| Crystal | Symmetry | Case | Theory | Remark | Result | measured |
|---|---|---|---|---|---|---|
| AlGa$_{3}$In$_{4}$As$_{8}$ | P$\bar{4}$m2 | - | r2SCAN | - | calculated smallest valence-to-conduction band gap at the same k-point 0.494 eV | - |
| Na$_{3}$PTe$_{4}$ | Pmn2$_{1}$ | - | HSE06 | - | calculated smallest valence-to-conduction band gap at the same k-point 1.802 eV | - |
| CdI2-type SiS$_{2}$ | - | - | HSE12s | - | calculated smallest valence-to-conduction band gap at the same k-point 2.861 eV | - |
| Zn$_{3}$S$_{2}$Se | P6$_{3}$mc | at 2 GPa | GW (G0W0 from r2SCAN) | - | calculated smallest valence-to-conduction band gap at the same k-point 3.118 eV; median optical excitation energy 7.538 eV | - |
| Cu2CdGeTe4 | I-42m | -1.2% biaxial strain in the (001) plane | B3LYP | - | calculated smallest valence-to-conduction band gap at the same k-point 0.934 eV | - |
| InGa3Sb2As2 | R3m | at 8 GPa | HSE06 | - | calculated smallest valence-to-conduction band gap at the same k-point 0.561 eV | - |
| PbTe | P63/mmc | -2% uniaxial strain along [0001] | PBEsol0 | doubtful | calculated smallest valence-to-conduction band gap at the same k-point 0.885 eV; median optical excitation energy 3.264 eV | unstrained PbTe (rocksalt, Fm-3m): smallest direct gap = 0.32 eV (300 K) |
| InCd$_{2}$AgS$_{4}$ | Cm | - | N12 | - | calculated smallest valence-to-conduction band gap at the same k-point 0.485 eV | - |
| HfAg$_{2}$TeO$_{6}$ | Fm$\bar{3}$m | - | GW (G0W0 from HSE06) | - | calculated smallest valence-to-conduction band gap at the same k-point 3.900 eV | - |
| GaTlTe$_{2}$ | Ama2 | lattice parameters set to CsGaTe$_{2}$ values | LDA | - | calculated smallest valence-to-conduction band gap at the same k-point 0.790 eV | - |
| Ge$_{2}$SSe | Pmn2$_{1}$ | +1.6% biaxial (010) strain at constant perpendicular cell length | r2SCAN+rVV10 | - | calculated smallest valence-to-conduction band gap at the same k-point 1.458 eV | unstrained Ge2SSe (alloy, Pnma): smallest direct gap = 1.38 eV (polarised absorption and photoreflectance) |
| BaSb$_{2}$Nb$_{2}$O$_{9}$ | I4/mmm | - | r2SCAN+D3(BJ) | - | calculated smallest valence-to-conduction band gap at the same k-point 2.225 eV | - |
| ZnHg$_{2}$BeTe$_{4}$ | R3m | - | evGW0@r2SCAN | - | calculated smallest valence-to-conduction band gap at the same k-point 1.151 eV | - |
| C16H10HgN4S4 | C2 | - | rVV10 | - | calculated smallest valence-to-conduction band gap at the same k-point 2.115 eV | - |
| Al$_{5}$Sb$_{3}$Te$_{3}$ | Pmm2 | - | DD-RSH-CAM | - | calculated smallest valence-to-conduction band gap at the same k-point 1.573 eV | - |
| defect chalcopyrite CdAl2Se4 | I-4 | +1.6% biaxial strain in the (001) plane, other dimensions held | LDA | - | calculated smallest valence-to-conduction band gap at the same k-point 1.748 eV | CdAl2Se4 (I-4): optical gap = 2.95 eV (assuming a direct transition, at room temperature, by optical transmittance and reflectance, on a single crystal) |
| PdSe$_{2}$ | Fd$\bar{3}$m | - | r2SCAN | - | calculated smallest valence-to-conduction band gap at the same k-point 0.655 eV | - |
| BiSe$_{2}$ | C2/m | - | HSE06+D3 | - | calculated smallest valence-to-conduction band gap at the same k-point 1.369 eV | - |
| Ca4AsSe2Cl | I4/mmm | - | B1WC | - | calculated smallest valence-to-conduction band gap at the same k-point 2.271 eV | - |
| Mg$_{6}$Cd$_{2}$S$_{5}$Te$_{3}$ | P3m1 | +0.5% (0001) biaxial strain | HSE06 | - | calculated smallest valence-to-conduction band gap at the same k-point 1.413 eV; harmonic mean of the directional hole effective masses 0.382 m₀; strain energy per atom 0.314 meV per atom; mean in-plane normal stress in the tension-positive convention 0.423 GPa | - |
| AgCuY$_{2}$Se$_{4}$ | Pm | +2.4% biaxial (001) strain at constant perpendicular cell length | HSE06 | - | calculated smallest valence-to-conduction band gap at the same k-point 2.355 eV | - |
| Hf$_{2}$In$_{4}$SiO$_{12}$ | P1 | - | SCAN | - | calculated smallest valence-to-conduction band gap at the same k-point 3.023 eV | - |
| PdTe$_{2}$Br$_{6}$ | P$\bar{1}$ | at 6 GPa | HSE06+D3(BJ) | - | calculated smallest valence-to-conduction band gap at the same k-point 1.710 eV; harmonic mean of the directional hole effective masses 0.555 m₀ | - |
| NiCs$_{2}$TeO$_{6}$ | P$\bar{3}$m1 | at 12 GPa | GW (G0W0 from r2SCAN) | - | calculated smallest valence-to-conduction band gap at the same k-point 4.104 eV | - |
| HfZnF$_{6}$ | P$\bar{3}$1c | - | DD-RSH-CAM | - | calculated smallest valence-to-conduction band gap at the same k-point 13.01 eV | - |
| SnTiPb$_{2}$O$_{6}$ | Fm$\bar{3}$m | - | HSEsol | - | calculated smallest valence-to-conduction band gap at the same k-point 3.683 eV | - |
| LaSc3As4Se4 | Pm | on the lattice of LaSc3As4Te4 | r2SCAN | - | calculated smallest valence-to-conduction band gap at the same k-point 0.409 eV | - |
| Sn$_{2}$Hg$_{2}$Ag$_{4}$SeS$_{3}$Te$_{4}$ | Cm | - | HSE06 | - | calculated smallest valence-to-conduction band gap at the same k-point 0.297 eV | - |
| Cu$_{2}$K$_{4}$PSb | Amm2 | - | GW (G0W0 from r2SCAN) | - | calculated smallest valence-to-conduction band gap at the same k-point 2.030 eV | - |
| Ga$_{2}$TeSe | P3m1 | - | evGW0@r2SCAN | - | calculated smallest valence-to-conduction band gap at the same k-point 1.566 eV | GaTe0.5Se0.5 (alloy, monoclinic, C2/m): band gap = 1.8 eV (nanostructure, photoluminescence) |
| ZrCu$_{2}$Te$_{3}$ | Imm2 | - | HSE06 | - | calculated smallest valence-to-conduction band gap at the same k-point 1.307 eV; harmonic mean of the directional hole effective masses 0.464 m₀ | - |
| ZrSe3 | P21/m | +1% biaxial strain in the (001) plane | HSE03 | - | calculated smallest valence-to-conduction band gap at the same k-point 1.310 eV | - |